Simulation summary

* Ba$_{2}$B$_{10}$O$_{17}$ (P$\bar{1}$): DFT-PBEsol (remark: it relaxed far from the starting structure) cell parameter a 6.731 Å, lattice parameter b 9.938 Å, c-axis length 10.160 Å, α 75.55 °, beta 82.57 °, unit-cell parameter γ 72.65 °
* Ho$_{2}$Ba$_{3}$P$_{4}$S$_{16}$ (Pbcn): r2SCANh atomic volume 25 Å^3/atom; vs expt.: volume = 24.58 Å³/atom (293 K, diffraction)
* Nb$_{4}$GaS$_{8}$ (F$\bar{4}$3m): BLYP cell parameter a 10.278 Å; vs expt.: a = 10.02 Å (X-ray diffraction)
* Li$_{2}$SO$_{4}$·H$_{2}$O (P2$_{1}$): r2SCAN0 static dielectric constant ε$_{0}$ 5; vs expt.: static permittivity = 5.6 (298 K, component eps11)
* tetragonal terbium phosphate: hybrid DFT (HSE06) (remark: the highest polar mode's) long-wavelength transverse optical (TO) phonon frequency 1071 1/cm
* D022 Pt$_{3}$V: B3LYP atomic volume 16 Å^3/atom; vs expt.: volume = 14.36 Å³/atom (diffraction)
* calcium iodide (P$\bar{3}$m1): MS2 atomic volume 43 Å^3/atom
* NbYbSr$_{2}$O$_{6}$ (P2$_{1}$/c): r2SCAN+D3 cell parameter a 5.770 Å, lattice parameter b 5.815 Å, c-axis length 9.982 Å, beta 125.10 °; vs expt.: a = 5.79, b = 5.817 Å (295 K, neutron powder diffraction, on the paper's own axes)